## Hf3V2CN4 (R-3m)
PET-OMat-S (machine-learned potential) results
volume per atom: 10.7 A^3/atom

## HfTe₂ (P3̄m1, no. 164), +2.4% uniaxial strain along [0001], other dimensions held
PBE+D3(BJ) results
mean nearest-neighbour distance: 2.875 Å
shortest Hf nearest-neighbour distance: 2.875 Å
maximum distance from Hf to its first-shell neighbors: 2.875 Å

## C15 HfV₂ (Fd3̄m, no. 227)
r2SCAN results
volume per atom: 16.1 A^3/atom
lab value: volume = 16.54 Å³/atom (diffraction)

## NbCr₂Si₆ (C222, no. 21)
PET-MAD-S 1.6 (machine-learned potential) results
volume per atom: 12.7 A^3/atom

## TlGaSeTe (P3̄m1, no. 164)
LDA results
formation energy: -0.21 eV/atom

## SnGe3Si8 (P3m1), -1.2% biaxial strain in the (0001) plane
GFN1-xTB (tight binding) results
volume per atom: 22.8 A^3/atom

## Co₃HgC (Pm3̄m, no. 221)
PBE results
near-Fermi-level density of states (DOS, window half-width ≈ 0.2 eV): 1.069 states/eV per atom
spin polarisation of the electronic states near the Fermi level: -53.12 %
Hill-averaged shear modulus GH: 92.81 GPa
Hill-averaged Young's modulus: 242.9 GPa
single-crystal elastic constant C11: 355.0 GPa
single-crystal elastic constant C12: 139.5 GPa

## BaPbHf₂O₆ (P4/mmm, no. 123), +1.8% shear strain between [100] and [001]
r2SCAN results
energy difference ΔE with respect to the unstrained lattice: 1.261 meV per atom
shear stress: 1.569 GPa

## MgTiO₃ (P4mm, no. 99)
AM05 results
remark: without LO-TO splitting
highest optical phonon frequency at Γ: 826 cm⁻¹
lab value: MgTiO3 (R-3): highest zone-centre phonon = 714 cm⁻¹ (powder, 293 K, Raman spectroscopy)

## Fe₃CoB₄ (Pc, no. 7)
PBEsol results
near-Fermi-level density of states (DOS, window half-width ≈ 0.4 eV): 0.720 states/eV per atom
spin polarisation of the electronic states near the Fermi level: -56.96 %
maximum atom-resolved spin moment: 1.391 μB
energy relative to the ordered Imm2 structure: 13.39 meV per atom

## KYO2 (R-3m)
PET-OMat-S (machine-learned potential) results
wavenumber of the lowest-lying optical phonon at the Brillouin zone centre (negative if imaginary): 99.36 cm⁻¹

## Ge₂HfSnO₆ (P4/mmm, no. 123)
PBEsol results
theoretical electronic band gap: 1.45 eV

## InS (R3m, no. 160), on the lattice of InSe
PBE+D3(BJ) results
theoretical lowest direct bandgap: 0.388 eV
lab value: unstrained InS (β, orthorhombic): smallest direct gap = 2.58 eV

## SrCd₂As₂ (P3̄m1, no. 164)
PBE results
theoretical lowest direct bandgap: 0.242 eV

## YbMg₂Bi₂ (P3̄m1, no. 164), -2.4% biaxial strain in the (0001) plane
PBE results
(0001) out-of-plane strain: 1.613 %

## Cs2SnBrI5 (I4mm), +2.4% biaxial strain in the (001) plane
PBEsol results
energy difference ΔE with respect to the unstrained lattice: 1.799 meV per atom
mean in-plane normal stress in the tension-positive convention: 0.282 GPa

## MnFe (P4/nmm, no. 129), +0.75% biaxial strain in the (001) plane
PBEsol results
volume per atom: 10.9 A^3/atom

## GeScSbSe₄ (I4̄m2, no. 119)
PBEsol results
remark: doubtful: the gap is so narrow that the bands may be crossed or inverted
theoretical lowest direct bandgap: 0.114 eV

## Si₇C (Amm2, no. 38), -1.2% biaxial strain in the (001) plane
r2SCAN results
near-Fermi-level density of states (DOS, window half-width ≈ 0.2 eV): 0.054 states/eV per atom
energy difference ΔE with respect to the unstrained lattice: 3.415 meV per atom
mean in-plane normal stress in the tension-positive convention: -2.600 GPa

## Zn₃InAlO₆ (R3m, no. 160)
PBEsol results
average electron effective mass: 0.23 m₀

## A15 V₃Pt
PBEsol results
near-Fermi-level density of states (DOS, window half-width ≈ 0.2 eV): 1.340 states/eV per atom

## LaCo₂B₂ (I4/mmm, no. 139), +0.8% biaxial strain in the (001) plane
SevenNet-0 (machine-learned potential) results
energy difference ΔE with respect to the unstrained lattice: 1.405 meV per atom
mean in-plane normal stress in the tension-positive convention: 2.082 GPa

## rhombohedral CsGeBr₃ (R3m, no. 160)
PET-MAD-S 1.6+D3(BJ) (machine-learned potential) results
volume per atom: 35.2 A^3/atom

## CaZn₂P₂ (P3̄m1, no. 164), +2% biaxial strain in the (0001) plane
SCAN results
directionally averaged hole effective mass (harmonic mean): 0.292 m₀
energy difference ΔE with respect to the unstrained lattice: 7.982 meV per atom
mean in-plane normal stress in the tension-positive convention: 3.379 GPa